According to PET-OMat-S (machine-learned potential), rock-salt potassium chloride has a longitudinal speed of sound in a polycrystal of 3.990 km/s, a transverse speed of sound in a polycrystal of 2.223 km/s and an elastic Debye temperature of 230.8 K. In experiments on it, the longitudinal speed of sound is 3.928 km/s (rock salt, single crystal, 297 K, Hill average of single-crystal elastic constants, resonance), the transverse speed of sound is 2.182 km/s (rock salt, 298 K, Hill average from single-crystal elastic constants, ultrasonic pulse) and the Debye temperature is 230 K (approximate).
At the PBE level, Ti2MnFe (P4/mmm) (+2.25% equibiaxial strain in (001)) (remark: without LO-TO splitting) shows a highest zone-center phonon frequency of 344 cm-1.
According to HSE06@PBE, Ru2Ge3 (P-4c2) (biaxially strained by +1.5% in the (001) plane, cell otherwise fixed) has a calculated smallest direct gap of 0.747 eV. In experiments on unstrained Ru2Ge3 (tetragonal high-temperature phase, P-4c2), the band gap is 0.34 eV (high-temperature phase, gap derived from resistivity, resistivity vs temperature).
At the PET-MAD-S 1.6 (machine-learned potential) level, ZrTiSiGe (Pmmm) (+2% strain applied along the [001] axis) shows a volume of 17 Å³/atom.
According to GFN1-xTB (tight binding), MoZrS4 (Cmmm) (under an applied pressure of 2 GPa) has a density of states within about 0.2 eV of the Fermi level of 1.188 states/eV per atom.
According to PET-OMat-S (machine-learned potential), Ti2PtNiSi4 (Pm) (-0.5% equibiaxial strain in (001)) has a volume of 15 Å³/atom.
At the PET-OMat-S (machine-learned potential) level, Cd3MnO4 (Pm-3m) shows a volume of 13 Å³/atom.
According to MACE-MPA-0+D3(BJ) (machine-learned potential), Li2HfTeO6 (R3) has a shear modulus (Hill average) of 90.76 GPa, a Young's modulus (Hill average) of 220.2 GPa, an elastic constant C11 of 232.3 GPa, an elastic constant C12 of 43.43 GPa, an elastic constant C13 of 91.55 GPa and an elastic constant C33 of 240.4 GPa.
At the GFN1-xTB (tight binding) level, TiSi3C4 (P-4m2) (-1.2% strain applied along the [001] axis) shows a volume of 11 Å³/atom.
At the PBEsol level, SnPb2C3 (Imm2) shows a volume of 17 Å³/atom.
At the r²SCAN+D3(BJ) level, TiSn2SSe5 (P3m1) shows a volume of 24 Å³/atom.
At the PBEsol level, HfNiGe2 (Pmn21) (-2.4% strain applied along the [001] axis) shows a density of states within about 0.2 eV of the Fermi level of 0.373 states/eV per atom, an energy relative to the unstrained cell of 6.178 meV/atom and a uniaxial stress, positive in tension of -5.019 GPa.
At the SevenNet-l3i5 (machine-learned potential) level, GeSi2O6 (C2) shows a volume of 14 Å³/atom.
At the PBEsol level, LaYCuS4 (I4mm) shows a formation energy of -1.5 eV/atom.
At the PBE+D3 level, SnGe3O8 (Immm) (-2.4% strain applied along the [010] axis) shows a hole mass (harmonic mean over directions) of 1.327 m_e.
According to PET-MAD-S 1.6 (machine-learned potential), InSn (P63/mmc) has a formation energy of 0.1 eV/atom.
According to LDA, trigonal tellurium (remark: without LO-TO splitting) has a highest zone-center phonon frequency of 126 cm-1. In the lab, it shows a highest zone-centre phonon of 142 cm⁻¹ (Raman).
At the PBEsol level, Na5LiSe6 (P-62m) (under an applied pressure of 1.5 GPa) (remark: doubtful: the k-mesh, or the interpolation on it, may be too coarse) shows a density of states within about 0.4 eV of the Fermi level of 0.300 states/eV per atom.
According to PBEsol, Sc4AlN5 (R-3m) (-2.4% equibiaxial strain in (0001)) has a strain normal to the (0001) plane of 1.023 %.
At the PBEsol level, MnIrAl2 (P4/mmm) (remark: without LO-TO splitting) shows a highest zone-center phonon frequency of 364 cm-1.
According to PBE+D3(BJ), niobium oxide diiodide (C2) (-3% strain applied along the [001] axis) has an energy relative to the unstrained cell of 6.922 meV/atom and a uniaxial stress, positive in tension of -2.809 GPa.
At the PBEsol level, In2TeS (Cm) shows a density of 5.832 g/cm³ and a mean distance to the nearest neighbour of 2.796 Å.
According to PBEsol, Hf3TiO8 (P-4m2) has a density of 9.306 g/cm³, a mean distance to the nearest neighbour of 2.018 Å, a lattice constant a of 3.517 Å, a lattice constant c of 10.26 Å and a mean distance from the Ti site to its 4 nearest neighbours of 1.980 Å.
At the MACE-MPA-0 (machine-learned potential) level, KGeAsCl2 (P-6m2) (under an applied pressure of 4.5 GPa) shows a volume of 26 Å³/atom.
At the r2SCAN level, hexagonal close-packed iridium (under an applied pressure of 15 GPa) shows a volume of 14 Å³/atom. As measured, Ir (Fm-3m) at ambient pressure has a volume of 14.15 Å³/atom (diffraction).
According to LDA, indium monoselenide (P63mc) has a density of states within about 0.2 eV of the Fermi level of 0.401 states/eV per atom.
At the MACE-MPA-0+D3(BJ) (machine-learned potential) level, TlInP2 (R3m) shows a lowest optical phonon at the zone centre (negative if imaginary) of 41.67 cm⁻¹.
At the r2SCAN level, In2Ga2AlP5 (R3m) (-3.6% biaxial strain in the (0001) plane) shows a volume of 21 Å³/atom.
According to r²SCANh, Ca2Ti2MnO8 (C2/m) has a net magnetic moment of 0.2 μB/atom.
According to WC, Fe2Ni (I4/mmm) has a density of states within about 0.2 eV of the Fermi level of 0.820 states/eV per atom, a mean Fermi velocity of 3.551 10⁵ m/s, a spin polarisation near the Fermi level of -30.91 % and a largest spin moment on one atom of 2.524 μB.
At the PET-OMAD-S (machine-learned potential) level, SnCSi6 (R3m) shows a volume of 19 Å³/atom.
According to PBEsol, copper gallium telluride (R-3m) has a volume of 22 Å³/atom.